Calculated properties

Within EAM (force field), CoNi5Ti (space group I4mm, #107) is found to have a volume of 11.8 Å^3/atom. Ti2CrCoPt2Al2 (space group Pmmm, #47) was studied in PET-OMat-S (machine-learned potential) (remark: without LO-TO splitting), where its highest optical phonon frequency at Γ equals 334 cm⁻¹. Within revTPSS, HfMgTi2As2 (space group I4mm) (remark: doubtful: the average over energy may be far from the value at the Fermi level itself, and can even change the other way) is found to have an average DOS within approximately ±0.2 eV of the Fermi level of 0.927 states/eV per atom. Rb2CuNiCl6 (space group P-3m1) was studied in PBEsol (remark: doubtful), where its volume equals 23.5 Å^3/atom. ScPdNiGa (space group P63mc) was studied in r²SCAN, where its formation enthalpy equals -0.71 eV per atom. ScSb (scandium monoantimonide) (space group P6_3/mmc, #194) (optimized from the NiAs prototype) was studied in SevenNet-0 (machine-learned potential), where its volume equals 25.7 Å^3/atom. Experiment gives ScSb (Fm-3m) a volume of 24.87 Å³/atom (diffraction). Within PET-OMAD-S (machine-learned potential), Sn5SSe3Te (space group I4mm) is found to have a volume of 26.9 Å^3/atom. Ca3Ag2Sn2As4 (space group P-3m1, #164) was studied in r²SCAN+rVV10, where its unit-cell parameter a equals 4.328 Å, its c equals 17.11 Å, its ρ equals 5.223 g/cm³, its average nearest-neighbor distance ⟨d_NN⟩ equals 2.791 Å, its smallest first-neighbour distance of silver equals 2.500 Å and its longest Ag bond length in the first coordination shell equals 2.500 Å. Within MACE-MPA-0 (machine-learned potential), Ti5Rh3 (space group P4/mmm, #123) is found to have an elastic stiffness constant C44 of 72.83 GPa, a Hill-averaged Poisson ratio of 0.350, an isotropic aggregate V_P of 6.073 km/s, a S-wave velocity of the polycrystalline material of 2.918 km/s and a Debye temperature derived from elastic moduli of 394.1 K. Cs4CdAs2 (space group R-3m, #166) was studied in PBEsol, where its volume equals 46.1 Å^3/atom. Within HSE06, CoCuO4 (space group I4_1md, #109) is found to have a volume of 8.9 Å^3/atom. K2Ag2CuPdS4 (space group Cm, #8) was studied in r²SCAN+D3(BJ), where its computed VBM–CBM gap equals 0.00 eV.